DFT results

Formula & Space group & Case & Functional & Remark & Result & measured \\
\hline
LaAg2Si2 & I4/mmm & As-on-Si substitution (As_Si), 1 out of 10 & r²SCAN & - & lattice constant a 4.322 Å; lattice constant c 10.68 Å; mean distance from the doped site to its 5 nearest neighbours 2.708 Å; change in volume per atom 0.839 % & - \\
6H-BaRuO3 & P63/mmc & Cu substituting for Ru (site 2 of 2), 1 in 6 & r²SCAN & - & lattice constant a 5.742 Å; lattice constant c 14.12 Å; mean distance from the doped site to its 6 nearest neighbours 2.100 Å & - \\
monoclinic WO3 & P21/c & - & GGA-PBEsol & - & lattice constant a 7.627 Å; lattice constant b 7.507 Å; lattice constant c 10.78 Å; β of the conventional cell 134.8 ° & a = 7.297, b = 7.528, c = 7.68 Å (monoclinic, powder, P21/n setting, XRD Rietveld refinement, on the paper's own axes) \\
In4AlN2As3 & Cm & Si-on-In substitution (Si_In) (next to 4 As), 1 out of 12 & r²SCAN & - & lattice constant a 6.774 Å; lattice constant b 3.911 Å; lattice constant c 16.27 Å; mean distance from the doped site to its 4 nearest neighbours 2.341 Å; change in volume per atom -1.617 % & - \\
Hf2Ni4ZnGa & - & (10-10) film, about 10 Å thick & GGA-PBEsol & - & lattice constant a 4.034 Å; lattice constant b 7.887 Å; mean distance to the nearest neighbour 2.418 Å; height between the outermost atoms 9.126 Å & - \\
Mo2Zn9Al3 & P-3m1 & - & r²SCAN & - & lattice constant a 5.427 Å; lattice constant c 8.700 Å & - \\
Hf3Zr4TaN8 & P3m1 & - & r²SCAN & - & lattice constant a 3.135 Å; lattice constant c 21.91 Å & - \\
HgZn3O4 & Pmn21 & Bi-on-Hg substitution (Bi_Hg), 1 out of 4 & r²SCAN & - & lattice constant a 6.713 Å; lattice constant b 5.801 Å; lattice constant c 5.442 Å; mean distance from the doped site to its 4 nearest neighbours 2.273 Å; change in volume per atom 1.518 % & - \\
Ba2Pt5Au5 & Pmmm & Hg-on-Au substitution (Hg_Au) (next to 2 Au and 4 Pt), 20% Hg-doped & r²SCAN & doubtful: the k-mesh, or the interpolation on it, may be too coarse & lattice constant a 4.465 Å; lattice constant b 5.692 Å; lattice constant c 9.880 Å & - \\
Hf2TiGeO8 & Cmmm & In-on-Ge substitution (In_Ge), 1 out of 4 & r²SCAN & - & lattice constant a 6.596 Å; lattice constant b 6.673 Å; lattice constant c 6.221 Å; mean distance from the doped site to its 6 nearest neighbours 2.151 Å; change in volume per atom 2.281 % & - \\
Y8GeAs3Te4 & R-3m & Se-on-Te substitution (Se_Te) (site 1 of 2), 1 out of 8 & r²SCAN & - & lattice constant a 8.402 Å; lattice constant c 21.07 Å; mean distance from the doped site to its 6 nearest neighbours 3.060 Å; change in volume per atom -1.149 % & - \\
CeNbO4 & C2/c & - & GGA-PBEsol & - & lattice constant a 7.034 Å; lattice constant b 11.19 Å; lattice constant c 5.111 Å; density 6.365 g/cm³; mean distance to the nearest neighbour 1.987 Å; β of the conventional cell 129.6 ° & a = 7.261, b = 11.403, c = 5.162 Å (single crystal, 100 K, single-crystal X-ray diffraction, on the paper's own axes) \\
AgCN4H4 & P-1 & - & r²SCAN+D3(BJ) & - & lattice constant a 5.631 Å; lattice constant b 5.957 Å; lattice constant c 6.342 Å & - \\
Co2Pt4AuCu & P4mm & Fe-on-Co substitution (Fe_Co) (site 2 of 2), 12.5% Fe-doped & GGA-PBEsol & - & lattice constant a 2.723 Å; lattice constant c 14.93 Å; mean distance from the doped site to its 12 nearest neighbours 2.651 Å; change in volume per atom 0.223 % & - \\
Ca2Pt5P2 & P4/mmm & Zr-on-Ca substitution (Zr_Ca) (16-fold site), 1 out of 8 & r²SCAN & - & lattice constant a 4.143 Å; lattice constant c 8.674 Å; mean distance from the doped site to its 16 nearest neighbours 3.076 Å; change in volume per atom -0.256 % & - \\
MoN & P3m1 & Sn substituting for Mo, 1 in 18 & r²SCAN & - & lattice constant a 2.875 Å; lattice constant c 2.879 Å; mean distance from the doped site to its 6 nearest neighbours 2.342 Å; change in volume per atom 2.248 % & - \\
In2Al3PAs4 & Cm & - & HSE06 & - & lattice constant a 21.32 Å; lattice constant b 4.097 Å; lattice constant c 5.803 Å; density 4.365 g/cm³; mean distance to the nearest neighbour 2.465 Å; β of the conventional cell 105.7 ° & - \\
Ba3In2P4 & C2/c & As-on-P substitution (As_P) (site 1 of 2), 1 out of 16 & HSE06 & - & lattice constant a 14.07 Å; lattice constant b 10.90 Å; lattice constant c 7.122 Å; mean distance from the doped site to its 2 nearest neighbours 2.708 Å; change in volume per atom 0.447 % & - \\
UPd2Si2 & Fmmm & Cd-on-Pd substitution (Cd_Pd), 1 out of 12 & GGA-PBEsol & - & lattice constant a 5.684 Å; lattice constant b 5.675 Å; lattice constant c 10.30 Å; mean distance from the doped site to its 4 nearest neighbours 2.575 Å; change in volume per atom 1.375 % & - \\
HfZrS2Te2 & P2/m & - & r²SCAN+rVV10 & - & lattice constant a 6.548 Å; lattice constant b 3.797 Å; lattice constant c 6.556 Å; density 6.043 g/cm³; mean distance to the nearest neighbour 2.654 Å; β of the conventional cell 96.76 ° & - \\
Mo7RuN8 & P3m1 & - & r²SCAN & - & lattice constant a 5.733 Å; lattice constant c 5.642 Å & - \\
FePt2Ni & P4/mmm & In-on-Ni substitution (In_Ni), 1 out of 8 & r²SCAN & - & lattice constant a 3.885 Å; lattice constant c 3.661 Å; mean distance from the doped site to its 12 nearest neighbours 2.774 Å; change in volume per atom 2.084 % & - \\
Nb2Cu3Si & P63/mmc & Ta substituting for Nb, 1 in 12 & r²SCAN & - & lattice constant a 4.887 Å; lattice constant c 7.841 Å; mean distance from the doped site to its 16 nearest neighbours 2.875 Å; change in volume per atom -0.082 % & - \\
Sc3BC3 & P4/mmm & - & r²SCAN & - & lattice constant a 3.338 Å; lattice constant c 7.743 Å; density 3.498 g/cm³; mean distance to the nearest neighbour 1.891 Å; shortest distance between two atoms 1.453 Å & - \\